Simulation summary

At the HSE06 level, V9O17 in P-1 shows a magnetic moment of 0.42 μB per atom.
According to optB88-vdW, Cu₃Bi in P6₃/mmc (lattice fixed to that of Cu₃Sn) has an electronic density of states near the Fermi level (within about 0.2 eV) of 0.263 states/eV per atom.
At the r²SCAN+rVV10 level, Hf₄SiC₅ in R3m shows an electronic density of states near the Fermi level (within about 0.2 eV) of 0.494 states/eV per atom.
According to mBEEF, SnIn₂GeP₄ in Fmm2 (+3% biaxial (001) strain at constant perpendicular cell length) has an electronic density of states near the Fermi level (within about 0.2 eV) of 0.102 states/eV per atom.
At the r2SCAN level, CdAl₂O₄ in Imma (+4.5% biaxial (001) strain at constant perpendicular cell length) shows an effective mass of electrons of 0.29 mₑ.
At the HSE06 level, Ba4PBiSe in I4mm shows a formation energy of -1.18 eV per atom.
According to r2SCAN, Cu₂ZnSi₂ in C2/m (biaxially strained by +2% in the (001) plane) has a cell volume per atom of 14.9 Å³ per atom.
At the LDA level, TaInF3 in Pm-3m (remark: doubtful: a missing or small moment may come from starting with too little spin, or none) shows an electronic density of states near the Fermi level (within about 0.4 eV) of 0.972 states/eV per atom.
According to HSE06, Al₆N₄PAs in P3m1 (lattice fixed to that of Ga₆N₄PAs) has an electronic density of states near the Fermi level (within about 0.4 eV) of 0.041 states/eV per atom.
According to HSE06, CaNb2O6 in Pbcn has a calculated band gap Eg of 5.33 eV.
At the r²SCAN0 level, Cd₂SnSiAs₄ in C2 shows a calculated band gap Eg of 1.74 eV.
According to AM05, Ag₃CuRu₂ in Amm2 has a magnetic moment of 0.12 μB per atom.
At the PBEsol level, Ag₃Ga₂InSeS₅ in P1 shows a formation energy of -0.47 eV per atom.
At the PBEsol level, Ta3Ni4 in I4/mmm shows a lowest optical phonon frequency at Γ (imaginary shown as negative) of 78.26 cm^-1.
At the HSE06 level, Y₂Al₃Si₂ in C2/m (biaxially strained by -2.4% in the (100) plane) shows an electronic density of states near the Fermi level (within about 0.2 eV) of 0.252 states/eV per atom.
According to PBEsol, Ga6PSb5 in Pmmm has a theoretical density of 6.856 g cm⁻³, a ⟨dNN⟩ of 2.940 Å, a lattice parameter along the a axis of 3.190 Å, a cell parameter along the b axis of 7.269 Å, a c-axis length of 11.05 Å and a mean first-shell distance ⟨R⟩ for the Ga site of 3.126 Å.
At the DD-RSH-CAM level, Al6N5As in R3 (+1% biaxial strain in the (0001) plane) shows a calculated band gap Eg of 3.37 eV.
According to PBEsol, Co2Al3 in I4/mmm has a calculated band gap Eg of 0.00 eV.
According to BLYP, YRhH6 in R-3m has a cell volume per atom of 8.7 Å³ per atom.
According to PET-OMat-S (machine-learned potential), LaMn12 in I4/mmm has a bulk modulus of 107 GPa.
At the HSE06 level, PdZnO2 in R-3m shows a calculated band gap Eg of 0.00 eV.
At the PET-MAD-S 1.6 (machine-learned potential) level, AuIn2 in Fm-3m (+0.75% uniaxial strain along [111]) shows a cell volume per atom of 23.7 Å³ per atom. In the lab, unstrained AuIn2 (Fm-3m) shows a volume of 22.91 Å³/atom (diffraction).
At the TM level, Ba3Mg3In2Ga in P-62m (+3% biaxial strain in the (11-20) plane) shows an electronic density of states near the Fermi level (within about 0.2 eV) of 0.945 states/eV per atom.
According to rVV10, C₄H₄GaI₃N₂ in P1̄ (at 2 GPa) has a lowest optical phonon frequency at Γ (imaginary shown as negative) of 27.36 cm^-1.
According to r²SCAN+rVV10, C₆H₈Cl₂N₂Pd in P2/c has a cell volume per atom of 11.1 Å³ per atom. In experiments on it, the volume is 11.60 Å³/atom (296 K, diffraction).
According to GLLB-SC, LiGaCl₄ in I4̄ has a calculated band gap Eg of 8.15 eV.
At the r2SCAN level, In₄Te₃ in Pnnm shows a cell volume per atom of 33.2 Å³ per atom. When it is measured, the volume is 31.62 Å³/atom (diffraction).
At the r2SCAN level, IrF₄ in Fdd2 (at 5 GPa) shows a maximum first-shell bond length around iridium of 1.992 Å and a change in cell volume of -8.684 %.
At the PBEsol level, In₅GaNAs₅ in Cm shows a cell volume per atom of 24.7 Å³ per atom.
According to PBEsol, Fe₄MnAl₂ in R3̄m (at 2 GPa) (remark: doubtful) has an electronic density of states near the Fermi level (within about 0.2 eV) of 1.021 states/eV per atom.
According to r2SCAN, Fe₂Ni₁₂GaGe in I4/mmm has an electronic density of states near the Fermi level (within about 0.4 eV) of 0.559 states/eV per atom, an electron spin polarization in an energy window around EF of -48.21 % and a maximum atom-resolved spin moment of 3.163 μB.
According to r2SCAN, Nb₂Ga in I4/mmm has an elastic-constant Debye temperature TD of 367.7 K.